Experimentally, BaS (NaCl structure, Fm-3m) at ambient pressure has a smallest direct gap of 3.94 eV (2 K, at X).
Task: estimate the PBE0 result for rock-salt BaS (space group Fm-3m) (at 6 GPa).
Answer: calculated min. direct gap 3.714 eV

Q: What does HSE06@PBE give for InBPSb (space group R3m) (biaxial ε_∥ = -1.5%, (0001) plane)?
A: The calculated min. direct gap is 1.518 eV.

Q: What does GW (G0W0@PBE) give for cubic K3Bi (space group Fm-3m)?
A: The calculated min. direct gap is 0.689 eV.

Task: estimate the GGA-PBE result for TiSi3C4 (space group P-4m2) ((001)-plane biaxial strain: +2%, cell clamped out of plane).
Answer: calculated min. direct gap 1.408 eV

Task: estimate the revPBE result for half-Heusler hafnium nickel stannide.
Answer: calculated min. direct gap 1.198 eV

As measured, CaSe (Fm-3m) has a smallest direct gap of 4.9 eV.
Q: What does SCAN give for rock-salt calcium monoselenide (space group Fm-3m)?
A: The calculated min. direct gap is 3.433 eV.

Task: estimate the HSE06 result for Cs2SnI6 (cesium hexaiodostannate(IV)) (space group Fm-3m).
Answer: calculated min. direct gap 0.990 eV

Task: estimate the PBEsol0 result for NiHfGe (space group F-43m).
Answer: calculated min. direct gap 2.334 eV

Task: estimate the HSE06+D3(BJ) result for ordered In0.25Al0.75As (space group R3m).
Answer: calculated min. direct gap 1.819 eV

Task: estimate the GGA-PBEsol result for InCsSe2 (space group I4/mcm).
Answer: calculated min. direct gap 1.705 eV

Q: What does GGA-PBE give for rock-salt magnesium monosulfide (space group Fm-3m)?
A: The calculated min. direct gap is 3.835 eV.

Q: What does HSE06@PBE give for antifluorite disodium telluride (-1% [001] uniaxial strain)?
A: The calculated min. direct gap is 2.818 eV.

Task: estimate the HSE06@PBE result for ordered Ga0.5Al0.5Sb (space group P-4m2).
Answer: calculated min. direct gap 1.173 eV

Experimentally, La2O3 (C-form, Ia-3) has an optical gap of 5.6 eV (film, onset of strong absorption, UV absorption edge).
Task: estimate the GGA-PBEsol result for hexagonal La2O3 (space group P-3m1) (-3.6% uniaxial strain along [0001], other dimensions held).
Answer: calculated min. direct gap 3.878 eV

Task: estimate the LDA result for NaCl-type sodium hydride (P = 3 GPa).
Answer: calculated min. direct gap 4.587 eV

Task: estimate the PBE0 result for Cs2TiCl6 (space group Fm-3m).
Answer: calculated min. direct gap 4.364 eV

Q: What does r2SCANh give for CdZnTe2 (space group P3m1)?
A: The calculated min. direct gap is 1.851 eV.

Experimentally, ZnS (F-43m) has a band gap of 3.6 eV (β, 0 K).
Task: estimate the GGA-PBE result for zinc-blende ZnS (space group F-43m).
Answer: calculated min. direct gap 2.010 eV

Task: estimate the GW (G0W0@PBE) result for antifluorite dirubidium sulfide (biaxial ε_∥ = -1.6%, (001) plane).
Answer: calculated min. direct gap 4.123 eV

In the lab, unstrained KTaO3 (Pm-3m) shows a smallest direct gap of 4.35 eV (single crystal, spectroscopic ellipsometry).
Task: estimate the HSE06@PBE result for cubic potassium tantalum oxide (biaxial ε_∥ = -0.75%, (001) plane).
Answer: calculated min. direct gap 4.583 eV

Task: estimate the GGA-PBEsol result for half-Heusler NiTiGe (space group F-43m).
Answer: calculated min. direct gap 1.355 eV

Experiment gives unstrained ZnO (zinc blende, F-43m) a band gap of 3.27 eV.
Q: What does GW (G0W0@PBE) give for ZnO (space group F-43m) (+3% biaxial strain in the (111) plane)?
A: The calculated min. direct gap is 1.593 eV.

When MgTe (F-43m) is measured, the band gap is 3.6 eV.
Task: estimate the HSE06@PBE result for rock-salt magnesium telluride.
Answer: calculated min. direct gap 3.123 eV

Measurements on unstrained Cu2O (cuprite, Pn-3m) find a band gap of 2.17 eV.
Q: What does PBE0 give for cuprite (dicopper oxide) (biaxial ε_∥ = -1%, (001) plane)?
A: The calculated min. direct gap is 2.701 eV.